crystal & space group & system & method & remark & result & experiment \\
\hline
dyscrasite (Ag3Sb) & Pmm2, No. 25 & - & DFT (LDA) & - & volume 19 A^3/atom & volume = 18.93 Å³/atom (diffraction) \\
orthorhombic Pd3Nb2S8 & Pbam, No. 55 & ε_biax = -2.25% in the (001) plane & r2SCANh & - & computed electronic band gap 1.3 eV & - \\
cubic AuAgZn2 & Fm-3m, No. 225 & ε_biax = +1.6% in the (001) plane & SevenNet-l3i5 (machine-learned potential) & - & energy difference ΔE with respect to the unstrained lattice -0.385 meV/atom; mean in-plane stress (negative in compression) -0.225 GPa & - \\
trigonal VMoSSeTe2 & P3m1, No. 156 & pressurized to 1 GPa & WC & - & density of states within about 0.4 eV of the Fermi energy 0.371 states/eV per atom; spin polarisation of the electronic states near the Fermi level -21.66 %; largest on-site spin moment 0.647 Bohr magnetons & - \\
tetragonal MnFe3 & P4/mmm, No. 123 & - & WC & doubtful: it includes the strain energy of another functional's geometry & ΔE (vs. Cmmm phase) 8.48 meV/atom & - \\
ordered In0.5Ga0.5Se & - & ultrathin sheet, +2% in-plane biaxial strain & DFT-HSE06 & - & computed electronic band gap 2.2 eV & - \\
4H-SiC & P63mc, No. 186 & ε_biax = +3% in the (0001) plane, all other strains zero & GW (G₀W₀@PBEsol) & - & computed smallest direct gap 4.129 eV & unstrained SiC (cubic, F-43m): smallest direct gap = 6.0 eV (300 K) \\
monoclinic ordered Ga0.75Al0.25As & Pm, No. 6 & - & DFT-PBE & - & computed smallest direct gap 0.804 eV & Ga0.75Al0.25As (alloy, F-43m): band gap = 1.81 eV (film, 300 K, direct, reflectivity) \\